Simulation summary

TiV2O4 [Fd-3m]
functional: r2SCAN+rVV10
B$_0$: 193 GPa

AgBiS$_2$ [R$\bar{3}$m]
functional: r2SCAN+D4
B$_0$: 71 GPa

geikielite (MgTiO$_3$)
functional: r2SCAN+rVV10
B$_0$: 183 GPa
experiment: bulk modulus 161 GPa (single crystal, high-pressure single-crystal X-ray diffraction)

ReOs$_3$ [P6$_3$/mmc]
functional: DFT (r2SCAN)
B$_0$: 424 GPa

Fe$_{14}$ZnGe [Cmmm]
functional: DFT (r2SCAN)
B$_0$: 163 GPa

Ca$_4$Nb$_2$O$_9$ [P2$_1$/c]
functional: DFT (r2SCAN)
B$_0$: 130 GPa

BaCdGeTe$_4$ [Ama2]
functional: r2SCAN+rVV10
B$_0$: 26 GPa

BaSr$_3$Sn$_4$O$_{12}$ [Pm]
functional: DFT (r2SCAN)
B$_0$: 160 GPa

Li$_7$In$_2$ [P$\bar{3}$m1]
functional: DFT (r2SCAN)
B$_0$: 24 GPa

Fe3Co [P4/mmm]
functional: DFT (r2SCAN)
B$_0$: 198 GPa

Ti$_2$CoSi$_2$ [C2/m]
functional: DFT (r2SCAN)
B$_0$: 167 GPa

Ta$_{11}$OsSi$_{24}$ [C2]
functional: DFT (r2SCAN)
B$_0$: 199 GPa